- AgSn2Te3 (Immm): r2SCAN longest distance from Ag to its first shell of neighbours 3.078 Å
- fluorite TiO2 (No. 225): PET-OMat-S (machine-learned potential) volume 9.4 Å³ per atom [experimental value: TiO2 (P42/mnm): volume 10.39 Å³/atom (300 K, diffraction)]
- tetragonal Al4N2PAs (No. 121): HSE06 calculated band gap 0.00 eV
- cubic SbRh3 (No. 221), under biaxial strain of +2.4% in the (001) plane: HISS density of states within about 0.2 eV of the Fermi level 0.213 states/eV per atom, mean Fermi velocity 5.027 10⁵ m/s, energy relative to the unstrained cell 20.28 meV/atom, mean in-plane stress, positive in tension 8.825 GPa
- hexagonal Zr6NiGa2 (No. 189), at p = 2 GPa: HSE06 lowest optical phonon at the zone centre (negative if imaginary) 109.3 cm⁻¹
- tetragonal Fe2B (I4/mcm), at 8 GPa: r2SCAN lowest optical phonon at the zone centre (negative if imaginary) -118.6 cm⁻¹
- orthorhombic NbRuAl (No. 63): r2SCAN density of states within about 0.2 eV of the Fermi level 0.430 states/eV per atom, Drude plasma energy (mean over directions) 3.831 eV, resistivity times mean free path, ρλ (mean over directions) 16.27 10⁻¹⁶ Ω m²
- delafossite CuAlO2 (No. 166), under biaxial strain of +1% in the (10-10) plane: PBEsol (remark: without LO-TO splitting) top optical phonon 734 cm⁻¹ [experimental value: unstrained CuAlO2 (delafossite 3R, R-3m): highest zone-centre phonon 773 cm⁻¹ (powder, 300 K, Raman spectroscopy)]
- monoclinic Au2Ag5 (No. 12): PET-OMat-S (machine-learned potential) energy of formation -0.06 eV per atom
- triclinic ZnCdAl3GaO8 (No. 2): PBEsol (remark: doubtful) hole mass (harmonic mean over directions) 1.307 m_e
- rhombohedral SrCaO2 (No. 166): r2SCAN (remark: without LO-TO splitting) top optical phonon 457 cm⁻¹
- trigonal Y3SeS2 (No. 164): r2SCAN density of states within about 0.2 eV of the Fermi level 0.471 states/eV per atom, Drude plasma energy (mean over directions) 5.345 eV, Drude plasma energy (in the basal plane) 5.393 eV, Drude plasma energy (along c) 5.246 eV, resistivity times mean free path, ρλ (mean over directions) 13.14 10⁻¹⁶ Ω m², resistivity times mean free path, ρλ (in the basal plane) 12.82 10⁻¹⁶ Ω m²
- Ca2SnO4 (Pbam), at 12 GPa: PBEsol lowest optical phonon at the zone centre (negative if imaginary) 110.4 cm⁻¹, mean electronic relative permittivity 4.003, long-wavelength refractive index (mean over directions) 2.001
- InAg (P63/mmc): r2SCAN energy of formation 0.01 eV per atom
- monoclinic Sr3Ga2As4 (No. 12): PET-OMAD-S (machine-learned potential) bulk modulus 37 GPa
- rhombohedral Ge2S3 (No. 148), -1% [0001] uniaxial strain: rVV10 (remark: without LO-TO splitting) top optical phonon 274 cm⁻¹
- tetragonal RhAu2Zn3 (No. 123): PBEsol resistivity at 300 K 8.5 μΩ cm
- Cs4PdPtH4 (Cmmm): LDA (remark: doubtful: it includes the strain energy of another functional's geometry) energy of formation -0.34 eV per atom
- tetragonal Ti3MoRu2 (No. 123): PET-OMat-S (machine-learned potential) volume 15.0 Å³ per atom
- tetragonal Mg5O2Te3 (No. 119): HISS bulk modulus 62 GPa
- monoclinic CsLiSnBr2Cl4 (No. 5): PBEsol transverse speed of sound in a polycrystal 1.181 km/s, elastic Debye temperature 123.2 K
- cubic Ge3N4 (No. 220): LDA mean electronic relative permittivity 5.703, long-wavelength refractive index (mean over directions) 2.388, birefringence (extraordinary less ordinary index) 0.000 [experimental value: Ge3N4 (Fd-3m): refractive index 2.4 (Brillouin scattering combined with laser ultrasonics)]
- rhombohedral GaAlO3 (No. 148): r2SCAN elastic constant C33 437.1 GPa, elastic constant C44 110.1 GPa, Poisson's ratio (Hill average) 0.277, longitudinal speed of sound in a polycrystal 8.897 km/s, transverse speed of sound in a polycrystal 4.944 km/s, elastic Debye temperature 785.5 K
- hexagonal SrPt3Ga2 (No. 191): rev-vdW-DF2 (remark: without LO-TO splitting) top optical phonon 238 cm⁻¹